Calculated properties

CO<sub>2</sub> [Pbcn], under 8 GPa pressure / mTASK / calculated bandgap energy: 9.35 eV
rhombohedral LaGaO3 [R-3c] / DFT-HSE06 / calculated bandgap energy: 5.47 eV; vs expt.: LaGaO3 (Pnma): band gap = 4.4 eV
MgPb<sub>2</sub>S<sub>3</sub> [Amm2] / DFT-HSE06 / calculated bandgap energy: 1.19 eV
TaHfCN [P3m1] / DFT-HSE06 / calculated bandgap energy: 0.00 eV
BiNS<sub>2</sub>F<sub>6</sub> [Cmmm] / revPBE0 / calculated bandgap energy: 3.69 eV
MnHgF<sub>6</sub> [C2/m] / B3PW91 / calculated bandgap energy: 4.62 eV
AlGa<sub>2</sub>Ni<sub>4</sub>Lu [R-3m], (10-10)-plane biaxial strain: -0.5% / HISS+SOC / calculated bandgap energy: 0.00 eV
Rn [Im-3m] / DFT (LDA) / calculated bandgap energy: 4.67 eV
AlB<sub>5</sub>N<sub>6</sub> [P3m1], -3.6% biaxial strain in (10-10), no Poisson relaxation / DFT-PBEsol / calculated bandgap energy: 2.75 eV
ZrV<sub>2</sub>S<sub>4</sub>Te<sub>2</sub> [P-3m1] / r²SCAN+rVV10 / calculated bandgap energy: 0.00 eV
CaB<sub>2</sub>S<sub>4</sub> [I4/m] / DFT-HSE06 / calculated bandgap energy: 3.81 eV
AuSi<sub>4</sub>P<sub>2</sub> [C2/m] / rev-vdW-DF2 / calculated bandgap energy: 0.00 eV